Compound	Space group	Case	measured	Method	Calculated smallest valence-to-conduction band gap at the same k-point [eV]
chalcopyrite silver gallium selenide	-	-	band gap 1.83 eV (direct)	HSE06@PBE	1.270
ordered Sn0.5Si0.5O2	P63, hexagonal	-	-	GLLB-SC	6.293
zinc-blende TiC	F-43m	-	-	r2SCANh	1.144
vacancy-ordered double perovskite cesium hafnium iodide	-	-	-	HSE06 hybrid DFT	3.034
hexagonal chromium disilicide	-	-	smallest direct gap 0.67 eV (optical absorption)	DFT (PBEsol)	0.529
rock-salt lead telluride	-	+2.4% uniaxial strain along [001]	unstrained PbTe (rocksalt, Fm-3m): smallest direct gap 0.32 eV (300 K)	PBE0	1.719
triclinic CaGe2O5	-	+1.5% uniaxial strain along [010]	-	DFT (PBE)	2.408
Cs2SiCl2F4	I4/mmm	-0.5% biaxial strain in the (110) plane	-	HSE06@PBE	6.996
HfSnS4	P3m1, trigonal	-	-	GW (G₀W₀@PBE)	2.620
ordered W0.5Mo0.5SSe	P3m1, trigonal	+1.2% shear strain between [11-20] and [0001]	W0.5Mo0.5SSe (alloy, P63/mmc): optical gap 1.74 eV (nanostructure, UV-Vis absorbance)	GFN1-xTB (tight binding)	0.925
K3ClI2	P-3m1, trigonal	+2.4% biaxial strain in the (11-20) plane	-	DFT (PBEsol)	3.626
Li2AsPS6	Cm, monoclinic	+1% biaxial strain in the (100) plane	-	HSE06@PBE	2.853